At the rigid-ion Morse (force field) level, Ba1 O6 Sr1 Zr2 (Amm2) (initial space group Amm2) (remark: doubtful; without LO-TO splitting) shows a top optical phonon of 872 cm⁻¹.
According to DFT-LDA, Bi1 Ge1 Sb1 Te4 (I-4m2) (remark: without LO-TO splitting) has a top optical phonon of 115 cm⁻¹.
According to PET-OMAD-S (machine-learned potential), a sheet of WMoS4 (+2.25% biaxial strain in its plane) (remark: without LO-TO splitting) has a top optical phonon of 440 cm⁻¹.
According to DFT-LDA, Al1 As1 B1 N1 (R3m) (under biaxial strain of -2.25% in the (10-10) plane) (remark: without LO-TO splitting) has a top optical phonon of 944 cm⁻¹.
According to MACE-MPA-0 (machine-learned potential), Nb1 O8 Sc2 Ta1 (Immm) (remark: without LO-TO splitting) has a top optical phonon of 763 cm⁻¹.
According to DFT-LDA, La1 Li1 (Pm-3m) (fixed LaMg cell) (remark: without LO-TO splitting) has a top optical phonon of 294 cm⁻¹.
At the SevenNet-0 (machine-learned potential) level, Hf3 Se8 Zr1 (P-4m2) (remark: without LO-TO splitting) shows a top optical phonon of 188 cm⁻¹.
According to SevenNet-l3i5 (machine-learned potential), an atomically thin sheet of S2 Zr1 (remark: without LO-TO splitting) has a top optical phonon of 354 cm⁻¹.
According to r2SCAN meta-GGA, Si2 Zr1 (I4/mmm) (remark: without LO-TO splitting) has a top optical phonon of 289 cm⁻¹.
At the DFT (PBEsol) level, tetragonal SnF2 (remark: without LO-TO splitting) shows a top optical phonon of 413 cm⁻¹.
According to DFT (PBEsol), rock-salt LaSe (remark: without LO-TO splitting) has a top optical phonon of 188 cm⁻¹.
According to PET-MAD-S 1.6 (machine-learned potential), GeSc2Te4 (I-4m2) (remark: without LO-TO splitting) has a top optical phonon of 219 cm⁻¹.
At the MACE-MPA-0 (machine-learned potential) level, Ge5 Sn7 (P3m1) (remark: without LO-TO splitting) shows a top optical phonon of 218 cm⁻¹.
At the DFT (PBE) level, Bi1 Na1 O6 Ti2 (P4mm) (remark: without LO-TO splitting) shows a top optical phonon of 769 cm⁻¹.
According to DFT (PBE), Pb2HfTiO6 (Pmm2) (-1.6% biaxial strain in the (001) plane) (remark: without LO-TO splitting) has a top optical phonon of 726 cm⁻¹.
According to DFT (PBEsol), As2 Ga2 In1 Sb1 (Imm2) (under biaxial strain of -2% in the (001) plane) (remark: without LO-TO splitting) has a top optical phonon of 262 cm⁻¹.
According to DFT (PBEsol), Sc3MoN (Pm-3m) (remark: without LO-TO splitting) has a top optical phonon of 458 cm⁻¹.
According to DFT-LDA, Au2 Br2 Cl1 Cu1 (P3m1) (remark: without LO-TO splitting) has a top optical phonon of 200 cm⁻¹.
According to DFT (PBEsol), Ca1 Li1 Sb1 (P4/nmm) (remark: without LO-TO splitting) has a top optical phonon of 378 cm⁻¹.
According to PET-OMat-S (machine-learned potential), Bi1 Br1 O4 Sb1 Y1 (I4/mmm) (under biaxial strain of +1.5% in the (001) plane) (remark: without LO-TO splitting) has a top optical phonon of 522 cm⁻¹.
According to PW91, Al3 Y1 (Fm-3m) (remark: without LO-TO splitting) has a top optical phonon of 238 cm⁻¹.
According to SevenNet-0 (machine-learned potential), Nb1 P1 (I4_1md) (under biaxial strain of -1.5% in the (110) plane) (remark: without LO-TO splitting) has a top optical phonon of 324 cm⁻¹. When unstrained Nb1 P1 (I41md) is measured, the highest zone-centre phonon is 391 cm⁻¹ (single crystal, Raman at room temperature).
At the DFT (PBE) level, 2H-Au (remark: without LO-TO splitting) shows a top optical phonon of 141 cm⁻¹.
At the r²SCAN+rVV10 level, Hf1 Si1 Te1 (P4/nmm) (remark: without LO-TO splitting) shows a top optical phonon of 331 cm⁻¹.